{"compound": "Na2MgCl4", "space_group": "Pbam", "method": "PBEsol", "calculated band gap [eV]": 4.9}
{"compound": "Mo4S4SeTe3", "space_group": "P3m1, #156", "system": "neutral vacancy on the Te sublattice (VTe) (site 1 of 3), 36-atom supercell", "method": "PBE+D3(BJ)", "DOS near EF (about ±0.4 eV) [states/eV per atom]": 0.124}
{"compound": "In2BiTe3", "system": "(10-10) film, about 8 Å thick ({211} on the underlying cubic axes), with Y for the outermost In", "method": "PBEsol", "work function φ [eV]": 4.9}
{"compound": "GaAl5As6(100) surface", "space_group": "C2/m, #12", "system": "6.7 Å thick", "method": "PBE", "average nearest-neighbor distance ⟨dNN⟩ [angstrom]": 2.575, "slab thickness d between the centres of the outermost atoms [angstrom]": 5.064, "shortest interatomic contact [angstrom]": 2.498}
{"compound": "AuZn", "space_group": "P63/mmc, #194", "system": "neutral vacancy on the Au sublattice (VAu), 32-atom supercell", "method": "WC", "remark": "doubtful: the k-mesh, or the interpolation on it, may be too coarse", "DOS near EF (about ±0.4 eV) [states/eV per atom]": 0.263}
{"compound": "Li3AuS2(010) surface", "space_group": "Ibam, #72", "system": "16.9 Å thick", "method": "HSE06@PBE", "E_vac − E_VBM [eV]": 4.5}
{"compound": "NiFe", "space_group": "R-3m", "system": "(11-20) surface, 7.6 Å film", "method": "PBE", "surface energy σ [J m-2]": 2.2}
{"compound": "β-MnO2", "space_group": "P42/mnm", "system": "(001) surface, 5.8 Å film", "method": "PBE", "remark": "not the ground state", "DOS near EF (about ±0.2 eV) [states/eV per atom]": 0.345, "DOS spin polarization near EF [%]": 96.26, "largest on-site spin moment [Bohr magnetons]": 2.452}
{"compound": "CuOsO3", "space_group": "R-3c, #167", "system": "substitutional Ag on the Cu site (AgCu), site fraction 1/8", "method": "PBE", "lattice parameter a [angstrom]": 5.197, "lattice constant c [angstrom]": 13.69, "avg. dopant–NN distance (3 neighbors) [angstrom]": 2.169, "lattice volume change on a per-atom basis [%]": 1.144}
{"compound": "SnSi5", "space_group": "P31m, #157", "system": "neutral vacancy on the Si sublattice (VSi) (site 5 of 5), 36-atom supercell", "method": "LDA", "remark": "doubtful", "net spin magnetization integrated over the cell [Bohr magnetons]": 0.239, "largest on-site spin moment [Bohr magnetons]": 0.069}
{"compound": "InVO4", "space_group": "Cmcm", "experimental value": "volume 13.53 Å³/atom (diffraction)", "method": "PBEsol", "cell volume per atom [Å3/atom]": 14}
{"compound": "ScNbCo2Sb2", "space_group": "R3m, #160", "method": "rSCAN", "calculated lowest direct bandgap [eV]": 1.359}